Calculated properties

When Ir2CoAl3 (#12) (+2.4% strain along the [010] axis, no transverse cell relaxation) is calculated with SevenNet-0 (machine-learned potential), the E(ε) − E(0) is 5.353 meV/atom and the uniaxial stress (tension positive) is 5.238 GPa.

When SiGe (#12) (ε_biax = +0.75% in the (100) plane) is calculated with PBE0@PBE, the calculated lowest direct bandgap is 1.655 eV.

We ran r2SCAN+rVV10 on an ultrathin sheet of TiOBr and found that its electron work function is 4.85 eV.

We ran AM05 on AlMoN2 (#194) and found that its D(E) averaged from about 0.2 eV below to about 0.2 eV above EF is 0.305 states/eV per atom.

When Ti4PdPt3Sn4 (P-43m) (+2.25% shear strain between [110] and [001]) is calculated with DFT-r2SCAN, the me* is 1.27 m_e.

We ran DFT-PBEsol on Pb2ZrTiO6 (#25) (initialized in orthorhombic Pmm2) and found that its a is 4.008 Å, its unit-cell parameter b is 7.934 Å, its lattice constant c is 4.273 Å, its mass density is 7.938 g cm⁻³, its mean NN distance is 2.033 Å and its shortest Pb nearest-neighbor distance is 2.469 Å.

When WMo2Pt6 (#12) is calculated with DFT-PBEsol, the min. Pt–1NN distance is 2.699 Å and the d_max from Pt to its first coordination shell is 2.796 Å.

We ran PW91 on FePt3 (#123) (at a pressure of 1.5 GPa) and found that its D(E) averaged from about 0.4 eV below to about 0.4 eV above EF is 0.991 states/eV per atom and its largest local spin magnetic moment μ_spin is 3.152 μ_B. As measured, FePt3 (Cu3Au type, Pm-3m) at ambient pressure has an ordered moment of 3.3 μB (for Fe, 0 K, saturation moment).

When vacancy-ordered double perovskite Cs2SnCl6 (ε_biax = -3% in the (001) plane) is calculated with DFT-PBE, the calculated energy band gap is 2.47 eV. As measured, unstrained Cs2SnCl6 (Fm-3m) has an optical gap of 4.89 eV (powder, diffuse reflectance).

When Sr2Ca2As2O (#44) (lattice parameters set to Sr2Ca2Sb2O values) is calculated with DFT-PBEsol (remark: without LO-TO splitting), the highest phonon wavenumber at q = 0 (without LO–TO splitting) is 337 cm-1.

We ran DFT-PBEsol on Mg3GaP (#221) and found that its Poisson's ratio (Voigt–Reuss–Hill average) is 0.304, its isotropic aggregate VP is 5.331 km s⁻¹, its aggregate shear-wave velocity VS is 2.829 km s⁻¹ and its Debye temperature (elastic) is 332.5 K.

When In3GaSe4 (#156) (ε_biax = +1% in the (11-20) plane) is calculated with PBE+D3(BJ), the volume per atom is 28.6 Å^3/atom.